Computed values

AlSb(100) slab (P4₂/mnm), 18.7 Å film / HSE06 hybrid DFT / calculated band gap Eg: 0.85 eV [measured: bulk AlSb (zincblende, F-43m): band gap 1.6 eV (0 K)]
ThOPo (P4/nmm) / r2SCAN+D3(BJ) / V/N: 25.0 Å³/atom
ordered Hf₀.₅Zr₀.₅W₂O₈ (C2/m) / r2SCAN+D3(BJ) / calculated band gap Eg: 3.95 eV
ordered Ba₀.₅Sr₂.₅InGaSn₂ (C2) / r2SCAN meta-GGA / V/N: 33.4 Å³/atom
Ga₂Al₂La₃ (Immm) / HSE06 hybrid DFT / bulk modulus B0: 54 GPa
Rb3TaS2Se2 (Fmm2), neutral Xe interstitial, 32-atom cell, from the pure elements / TM (remark: doubtful: it includes the strain energy of another functional's geometry) / E_f: 1.62 eV
2H-TaS₂ (P6₃/mmc), point defect Zr(Ta), 1 in 8 / HSE06+D3(BJ) / ΔE_sub: -0.87 eV
Cd₄At₇Cl (P1) / HSE06 hybrid DFT / electron effective mass m*: 0.27 m_0
NiCo₂Ru₃WTi (I2₁2₁2₁) / r2SCAN meta-GGA / ρ: 11.57 g/cc / mean NN distance: 2.566 Å / lattice parameter a: 5.250 Å / lattice constant b: 5.251 Å / unit-cell parameter c: 14.81 Å / mean separation ⟨d⟩ between cobalt and its 12 closest neighbors: 2.604 Å
NbSiSb (P4/nmm) / MACE-MPA-0 (machine-learned potential) / V/N: 18.8 Å³/atom
GeS2 (Fdd2) / r2SCAN meta-GGA (remark: doubtful: it relaxed to a cell whose proportions differ from the given one's by over 8%) / V/N: 27.9 Å³/atom [measured: volume 24.82 Å³/atom (diffraction)]
Zr3FeN (Cmcm) / r2SCAN meta-GGA / average DOS within approximately ±0.4 eV of the Fermi level: 0.669 states/eV per atom
Ga₅Mn₂ (P4/mbm), point defect Ni(Mn), 1 in 12 / r2SCAN meta-GGA / lattice parameter a: 8.788 Å / unit-cell parameter c: 2.696 Å / avg. dopant–NN distance (12 neighbors): 2.657 Å / atomic volume change ΔΩ/Ω0: -0.070 %
YB4 (P4/mbm), Sr substituting for Y, 1 in 8 / PET-OMat-S (machine-learned potential) / ΔE_sub: 1.46 eV
Cu₃Si(111) slab (Pm3̄m), 10.4 Å film / BEEF-vdW (remark: doubtful) / average DOS within approximately ±0.2 eV of the Fermi level: 0.375 states/eV per atom
Sn₄ZrS₇Se₃ (P3m1), point defect Se(Sn)× (site 1 of 4), 45-atom cell / r2SCAN+D3(BJ) / mean outward NN displacement Δr around the defect: -0.020 Å / max. displacement of host atoms: 0.024 Å
Ca2PdAu (P4/mmm), neutral Au vacancy, 32-atom cell, from the pure elements / HSE06 hybrid DFT (remark: doubtful: it includes the strain energy of another functional's geometry) / E_f: 1.22 eV
Zr₂HfN₃ (P6̄m2), point defect Nᵢ×, 48-atom cell / GGA-PBEsol / average DOS within approximately ±0.4 eV of the Fermi level: 0.246 states/eV per atom
RhPtLaGe₂ (P4/nmm) / PBEsol+DMFT / calculated band gap Eg: 0.00 eV
Zr₃Ni₂Ge₄ (C2/m), point defect V(Zr)× (8-fold site), 27-atom cell / r2SCAN+SOC / average DOS within approximately ±0.4 eV of the Fermi level: 0.485 states/eV per atom
ZnCa (P6₃/mmc), point defect Mg(Ca), 6.25% Mg / v2-sregTM / average DOS within approximately ±0.4 eV of the Fermi level: 0.724 states/eV per atom
Ga₂Co₂Ge(101̄0) slab (P3̄m1), 10.2 Å film / GGA-PBEsol / average DOS within approximately ±0.2 eV of the Fermi level: 0.762 states/eV per atom
Hf₃SiN(110) slab (Cmcm), 6.4 Å film / r2SCAN+SOC / average DOS within approximately ±0.2 eV of the Fermi level: 0.659 states/eV per atom
MoAl5 (C2/c), Mn substituting for Al (next to 9 Al and 3 Mo), 1 in 30 / HSE06 hybrid DFT (remark: doubtful: it includes the strain energy of another functional's geometry) / ΔE_sub: 0.02 eV